Computed values

Crystal  Space group  Case  experiment  Functional  Remark  Result
B2 RuAl  Pm3̄m, no. 221  -  volume = 13.39 Å³/atom (diffraction)  optB88-vdW  -  volume per atom 13.5 A^3/atom
EuIn2As2  P63/mmc  -  volume = 27.42 Å³/atom (90 K, diffraction)  revPBE+D3  -  volume per atom 27.0 A^3/atom
C16 Zr₂Ni  I4/mcm, no. 140  -  volume = 18.32 Å³/atom (diffraction)  HSEsol  -  volume per atom 17.8 A^3/atom
BiCdO₂Cl  P2₁/m, no. 11  on the r2SCAN+rVV10 structure  -  G0W0 and the Bethe-Salpeter equation, for the lowest exciton, which may be dark or indirect  -  calculated E_g,opt 4.29 eV
Tl2Hg3Te4  C2/c  -  optical gap = 0.9 eV (at an unstated temperature)  hybrid DFT (HSE06)  -  calculated band gap 1.54 eV
CuMnO₂  C2/m, no. 12  -  bulk modulus = 116 GPa (monoclinic distorted delafossite, powder, synchrotron XRD in diamond anvil cell)  r²SCAN+U  -  bulk modulus B_0 129 GPa
3R-AgInO₂  -  -  a = 3.276, c = 18.875 Å (3-layer polytype, powder X-ray diffraction)  rVV10  -  cell length a 3.338 Å; unit cell dimension c 19.199 Å
TaCl₅  C2/m, no. 12  -  volume = 26.38 Å³/atom (193 K, diffraction)  optB88-vdW  -  volume per atom 26.3 A^3/atom
CdCl2-type CoCl₂  -  on the r2SCAN+U+rVV10 structure  optical gap = 3.35 eV (single crystal, charge-transfer absorption edge)  B3LYP  it relaxed far from the starting structure  calculated band gap 4.00 eV
rhombohedral B₄C  -  on the r2SCAN structure  refractive index = 3.231 (trigonal, at 589 nm)  r²SCAN with independent particles and HSE06's gap, at long wavelengths  -  index of refraction (n) 2.74; optical anisotropy Δn 0.306
PrFe₄P₁₂  Im3̄, no. 204  -  -  DFT (r2SCAN)  4f moments left out  spin magnetic moment of Fe 0.00 Bohr magnetons
zinc-blende BP  F-43m  -  formation enthalpy = -27.6 kcal/mol (cubic, 298 K)  BEEF-vdW  -  ΔE_f -0.44 eV atom⁻¹